DFT results

At the r2SCAN+rVV10 level, Cl₄MgNa₂ (Pbam, No. 55) shows a total magnetic moment per atom of 0.0 μB/atom.

At the DFT-HSE06 level, Tl2Te3 (C2/c) shows a calculated bandgap energy of 1.1 eV. Experimentally, it has a band gap of 0.7 eV.

At the DFT-r2SCAN level, elpasolite F₆NaRb₂Sc shows an average volume per atom of 16 Å³ per atom.

At the DFT-r2SCAN level, a (001)-oriented In₅PtTb surface (P4/mmm, No. 123) shows a surface energy of 0.8 J/m².

At the DFT-HSE06 level, B₂Ca₂MgO₆ (C2/m, No. 12) shows a calculated bandgap energy of 6.3 eV.

At the DFT-r2SCAN level, AuCa₄Ga₃ (Pmm2, No. 25) shows a formation energy of -0.6 eV/atom.

At the DFT-HSE06 level, CeHf3O8 (P-1) shows a calculated bandgap energy of 3.9 eV.

According to DFT-r2SCAN, a (111)-oriented surface of Cs₂CoF₆ (cesium hexafluorocobaltate(IV)) (Fm3̄m, No. 225) (treated as non-magnetic) has a workfunction of 6.7 eV.

At the DFT-r2SCAN level, γ-sodium borohydride shows an average energy required to remove all H₂ of 1.07 eV per molecule and a theoretical weight loss on complete H₂ release of 10.66 %.

At the r2SCAN+U level, V3MoO6 (R-3) shows a total magnetic moment per atom of 0.0 μB/atom.

According to DFT-HSE06, MgSe₂O₅ (magnesium diselenite) (Pbcn, No. 60) has a calculated direct band gap of 4.40 eV.

At the r2SCAN+U level, BaFeO₆Te (P312, No. 149) shows a shear modulus G of 39 GPa and a Young's modulus E of 104 GPa.

According to r2SCAN+U, KFeF₄ (potassium tetrafluoroferrate(III)) (Cmcm, No. 63) has an average volume per atom of 15 Å³ per atom. In experiments on KFeF4 (Pmn21), the volume is 15.11 Å³/atom (diffraction).

At the the RPA on the spins' coupling (on r2SCAN+U's orbitals) level, Na₂ReBr₆ (sodium hexabromorhenate) (P2₁/c, No. 14) shows a FM stabilisation energy in the random-phase approximation (RPA) of -7 meV per magnetic atom.

According to r2SCAN+rVV10, Sn₅Te₆ (C2/m, No. 12) has a total magnetic moment per atom of 0.0 μB/atom.

At the DFT-r2SCAN level, the (110) surface of KAg9Zn2 (I41/amd) (another cut) shows a surface energy of 0.8 J/m².